MnCoS (P4̄3m, No. 215) was studied in PBE, where its average DOS within approximately ±0.4 eV of the Fermi level equals 0.771 states/eV per atom, its spin polarization near the Fermi level equals 35.25 % and its largest atomic spin magnetic moment equals 3.341 μB. Within PBEsol, ScGa2AlO6 (R3) (+2.4% uniaxial strain along [0001]) is found to have a unit-cell edge length a of 5.016 Å, a c lattice constant of 13.73 Å, a mass per unit volume of 5.117 g/cm³, a ⟨d_NN⟩ of 1.928 Å, a smallest first-neighbour distance of scandium of 2.029 Å and a first-shell Sc bond distance (max.) of 2.185 Å. Within PBE, ordered Cd₀.₅Mg₀.₅S₀.₂Se₀.₈ (Cm, No. 8) is found to have an average distance from the Mg site to its 4 nearest neighbors of 2.577 Å. Within r²SCANh, TiSiC2 (P3m1) is found to have a calculated minimum vertical band gap of 2.241 eV. Within LDA, HfNbC₂ (P4/mmm, No. 123) is found to have an average volume per atom of 11.3 A^3/atom. SnSi₁₁ (C2, No. 5) (at the lattice parameters of GeSi₁₁) was studied in r2SCAN (remark: doubtful), where its electron band mass equals 0.27 m_0. Within SevenNet-l3i5 (machine-learned potential), NaSbP₂ (Fd3̄m, No. 227) is found to have a bulk modulus B of 71 GPa. ScBN₂ (P3m1, No. 156) was studied in r2SCAN, where its average volume per atom equals 10.2 A^3/atom. Within vdW-DF-C09, yttrium chloride (P6₃/m, No. 176) (under an applied pressure of 2 GPa) is found to have an electron band mass of 1.08 m_0. An ultrathin sheet of HfSTe (biaxially strained in plane by -1%) was studied in r2SCAN, where its mean in-plane stress (σ_xx + σ_yy)/2 (negative in compression) equals -0.829 N/m. Within PBE+U, BaZn₃Mn₄O₁₂ (Im3̄, No. 204) is found to have an average volume per atom of 10.6 A^3/atom. TaNbO₅ (P2/m, No. 10) (-1.5% biaxial strain parallel to (010), zero out-of-plane strain) was studied in PBEsol, where its hole conductivity effective mass (directional harmonic mean) equals 1.744 m_0, its elastic strain energy equals 9.868 meV atom⁻¹ and its average of the two in-plane principal stresses (tension taken as positive) equals -8.543 GPa. Within LDA, copper is found to have an average volume per atom of 10.9 A^3/atom. In the lab, it shows a volume of 11.49 Å³/atom (180 K, diffraction). Within PBE+U, MgCoSnO4 (Pnma) is found to have a largest atomic spin magnetic moment of 2.720 μB. ordered ZrVGe₀.₅Si₀.₅ (P4mm, No. 99) was studied in PET-OMat-S (machine-learned potential), where its minimum optical phonon frequency ω_min at the Γ point (imaginary modes negative) equals 129.1 cm-1. Pt₃Se₄Te₂ (P3̄m1, No. 164) (P3̄m1 ordered phase, 67% dissimilar pairs) was studied in LDA, where its average DOS within approximately ±0.2 eV of the Fermi level equals 0.366 states/eV per atom. TiGe2O6 (C2) (+2.25% biaxial strain in the (001) plane) was studied in PBEsol, where its unit-cell edge length a equals 9.719 Å, its lattice parameter b equals 5.089 Å, its c lattice constant equals 5.725 Å, its mass per unit volume equals 3.393 g/cm³, its ⟨d_NN⟩ equals 1.753 Å and its smallest first-neighbour distance of titanium equals 1.801 Å. anatase iridium oxide (I4₁/amd, No. 141) was studied in r2SCAN (remark: doubtful), where its c lattice constant equals 9.576 Å. Within PBEsol, ordered In₀.₄Al₀.₆As (C2, No. 5) is found to have a unit-cell edge length a of 13.03 Å, a lattice parameter b of 5.840 Å, a c lattice constant of 9.215 Å, a mass per unit volume of 4.582 g/cm³, a ⟨d_NN⟩ of 2.493 Å and a lattice parameter β (conventional cell) of 134.9 deg. Within MACE-MPA-0 (machine-learned potential), NbSnS₄ (Cmmm, No. 65) (remark: without LO-TO splitting) is found to have a highest Γ-point phonon frequency of 338 cm-1. Within optB88-vdW, In5GaSbAs5 (P3m1) is found to have an E_form of -0.20 eV per atom. K2Zn6O7 (P42/mnm) (-1.5% biaxial strain in the (100) plane) was studied in PBEsol, where its elastic strain energy equals 1.784 meV atom⁻¹ and its average of the two in-plane principal stresses (tension taken as positive) equals -2.222 GPa. Within PBEsol, CuBiTe₂ (Pnma, No. 62) is found to have a mass per unit volume of 7.540 g/cm³, a ⟨d_NN⟩ of 2.639 Å, a unit-cell edge length a of 6.946 Å, a lattice parameter b of 4.369 Å, a c lattice constant of 15.32 Å and an average first-shell bond length around the Te site of 2.626 Å. Within MACE-MPA-0 (machine-learned potential), spinel CuRh₂Se₄ is found to have an average volume per atom of 20.2 A^3/atom. Within WC, Pb2Sc2Se5 (P3m1) (P3m1 order with 29% unlike pairs) (remark: doubtful: it includes the strain energy of another functional's geometry) is found to have an energy relative to the P3̄m1 ordering with 29% unlike pairs of 58.23 meV atom⁻¹. B₄N₃P (P4̄3m, No. 215) was studied in PBEsol, where its electron band mass equals 0.35 m_0. Within MACE-MPA-0 (machine-learned potential), Cd₆S₅Te (P3m1, No. 156) (-2.25% equibiaxial strain in (0001)) is found to have an elastic strain energy of 6.885 meV atom⁻¹ and an average of the two in-plane principal stresses (tension taken as positive) of -1.784 GPa. PbVO3 (P4mm) was studied in PBEsol, where its average volume per atom equals 13.3 A^3/atom. Measurements on PbVO3 (P4mm) find a volume of 13.53 Å³/atom (300 K, diffraction). HfPdSi (Pnma) (at 5 GPa) was studied in PBE, where its average volume per atom equals 15.9 A^3/atom. In the lab, HfPdSi (Pnma) at ambient pressure shows a volume of 16.05 Å³/atom (diffraction). Within PBEsol, MgInAlO4 (R3m) (+0.5% uniaxial strain along [0001]) is found to have a calculated bandgap of 2.55 eV. chromium monosilicide (P2₁3, No. 198) (+1% uniaxial strain parallel to [111]) was studied in PBEsol, where its unit-cell edge length a equals 4.555 Å, its mass per unit volume equals 5.628 g/cm³, its ⟨d_NN⟩ equals 2.289 Å, its smallest first-neighbour distance of silicon equals 2.285 Å, its first-shell Si bond distance (max.) equals 2.834 Å and its average transverse strain equals -0.245 %. When unstrained CrSi (B20, P213) is measured, the density is 5.22 g/cm³. When unstrained CrSi (cubic T^4_1, P213) is measured, a = 4.607 Å (powder, XRD). Ga₄Al₂P₃As₃ (P3m1, No. 156) (-1% uniaxial strain parallel to [112̄0]) was studied in r2SCAN, where its average volume per atom equals 21.4 A^3/atom.